GeSi (I-4m2, #119); r2SCAN; formation energy from the elements: 0.0 eV per atom
Rh4IrCd2SiB2 (P4/mbm, #127); r2SCAN; formation energy from the elements: -0.5 eV per atom
LiV7O16 (Pm, #6); r2SCAN+U; formation energy from the elements: -2.4 eV per atom
GaAl(BO3)2 (R-3, #148); r2SCAN; formation energy from the elements: -2.7 eV per atom
ThHf2O6 (C2/m, #12); HSE06; formation energy from the elements: -3.7 eV per atom
Li2MgZnAs2 (I-42d, #122); r2SCAN; formation energy from the elements: -0.7 eV per atom
KNbO3 (C2/c, #15); PBEsol; formation energy from the elements: -2.5 eV per atom; vs measured: KNbO3 (orthorhombic perovskite, Amm2): formation enthalpy = -1336 kJ/mol (powder, 298 K, oxide melt solution calorimetry with thermochemical cycle)
Ca7Cu16NiO32 (P2, #3); r2SCAN+U; formation energy from the elements: -1.4 eV per atom
CaCu2O4 (Fmmm, #69); r2SCAN; formation energy from the elements: -1.4 eV per atom
RhAsSe (Pna21, #33); r2SCAN+rVV10; formation energy from the elements: -0.7 eV per atom
KPt4CdB2 (I-42m, #121); PBEsol; formation energy from the elements: -0.2 eV per atom
Cu2O (I4/mmm, #139); r2SCAN; formation energy from the elements: -0.3 eV per atom; vs measured: Cu2O (cubic, Pn-3m): formation enthalpy = -168.6 kJ/mol
AuHf15Ti7NbO48 (Cmm2); r2SCAN; formation energy from the elements: -3.4 eV per atom
BiCu15CdZn8Ge7S32 (P1, #1); r2SCANh; formation energy from the elements: -0.6 eV per atom
Cs3BiS4 (Pnma, #62); PBEsol; formation energy from the elements: -0.9 eV per atom
Sc6N5F (C2/m); r2SCAN; formation energy from the elements: -2.3 eV per atom